Simulation summary

GW (G₀W₀@LDA) gives Mg2AsCl [P3m1] (under biaxial strain of +2.4% in the (0001) plane) a calculated smallest direct gap of 2.090 eV.
Experimentally, GaAs0.25Sb0.75 (alloy, F-43m) has a band gap of 0.68 eV (polycrystal, 300 K, optical). TASK gives Ga4Sb3As [Cm] (remark: doubtful: the gap is so narrow that the bands may be crossed or inverted) a calculated smallest direct gap of 0.104 eV.
HSE06@PBE gives ordered Mg0.4Cd0.4Hg0.2Se [P3m1] a calculated smallest direct gap of 0.994 eV.
GW (G₀W₀@PBE) predicts that BiSbTe3 [R3m] has a calculated smallest direct gap of 0.274 eV.
Experimentally, unstrained ZnS (β, F-43m) has a band gap of 3.66 eV. HSE06@PBE predicts that zinc-blende ZnS (under biaxial strain of -1.5% in the (001) plane) has a calculated smallest direct gap of 3.201 eV.
HSE06 hybrid DFT predicts that InBN2 [P3m1] has a calculated smallest direct gap of 0.590 eV.
DFT (PBE) gives cubic Rb2SiF6 (+1% uniaxial deformation along [001], cell otherwise fixed) a calculated smallest direct gap of 6.892 eV.
rSCAN gives Pb2AlBiO6 [Fm-3m] a calculated smallest direct gap of 0.582 eV.
HSE03 gives SrCa2F6 [P-3m1] a calculated smallest direct gap of 9.184 eV.
Experiment gives BN (hexagonal (h-BN), P63/mmc) a smallest direct gap of 6.4 eV (film, 300 K, photocurrent spectroscopy). HSE06 hybrid DFT gives c-BN (uniaxial [110] strain of +1.2%) a calculated smallest direct gap of 10.34 eV.
GLLB-SC gives CdZnSeTe [P3m1] a calculated smallest direct gap of 1.497 eV.
B3LYP gives ordered GeS0.25Se0.75 [Pm] (P = 2 GPa) a calculated smallest direct gap of 1.929 eV.
DFT (PBE) gives CaMg2As2 [P-3m1] a calculated smallest direct gap of 1.541 eV.
HSE06 hybrid DFT gives RbNbO3 [Pm-3m] a calculated smallest direct gap of 3.000 eV.
PBEsol+D3 gives BiSbSTe2 [Pm] (under biaxial strain of +1.5% in the (001) plane) (remark: doubtful: the gap is so narrow that the bands may be crossed or inverted) a calculated smallest direct gap of 0.207 eV.
Measurements on Zr0.5Ti0.5O2 (alloy, Pbcn) at ambient pressure find a band gap of 3.65 eV (diffuse reflectance at room temperature). HSE06 hybrid DFT gives ordered Zr0.5Ti0.5O2 [P-4m2] (P = 2 GPa) a calculated smallest direct gap of 4.034 eV.